formula & symmetry & case & experiment & functional & remark & result \\
\hline
monoclinic C₄H₄O₂ & P2₁ & - & - & rVV10 & doubtful & hole mass (harmonic mean over directions) 3.205 m_e \\
hexagonal C1 Cd1 F1 K1 O3 & P-6m2 & - & - & r²SCAN & doubtful & hole mass (harmonic mean over directions) 5.736 m_e \\
V2NbSe4Te2 & P-6m2 & - & - & PBEsol+DMFT & - & largest lasting moment of a d shell in the paramagnet 0.669 μB; largest instantaneous moment of a d shell 1.917 μB; mass enhancement of the quasiparticles 1.427 \\
YB12 & Fm-3m & - & - & PBEsol+SOC & - & formation energy -0.26 eV/atom \\
monoclinic Ba1 Cl2 Hg1 O2 Pb1 & Cm & at the lattice parameters of BaPbHgO₂Br₂ & - & HLE17 & - & electron effective mass 1.16 m_e \\
rhombohedral chromium nickel fluoride (CrNiF₆) & R-3 & biaxially strained by -3% in the (0001) plane & - & GAM & - & magnetic moment 0.00 μB/atom \\
Cs₂NaInF₆ double perovskite & - & - & volume 17.65 Å³/atom (diffraction) & HSE06 & - & volume 18.1 Å³/atom \\
trigonal B3 N2 P2 Sb1 & P3m1 & - & - & HSE06 & doubtful: it includes the strain energy of another functional's geometry & formation energy -0.01 eV/atom \\
tetragonal intermetallic TaPt₆Sn & P4/mmm & - & - & GGA-PBEsol & - & lowest optical phonon at the zone centre (negative if imaginary) 59.44 cm⁻¹ \\
monoclinic ruthenium zirconium nitride (RuZr₅N₅) & C2/m & - & - & r²SCAN & - & density of states within about 0.4 eV of the Fermi level 0.524 states/eV per atom \\
tetragonal intermetallic Co₃Pt & I4/mmm & uniaxial [001] strain of -4.5%, laterally clamped & - & MEAM (force field) & - & energy relative to the unstrained cell 23.64 meV/atom; uniaxial stress, positive in tension -13.88 GPa \\
Ir2AlB & Cmcm & - & - & GGA-PBEsol & - & volume 12.1 Å³/atom \\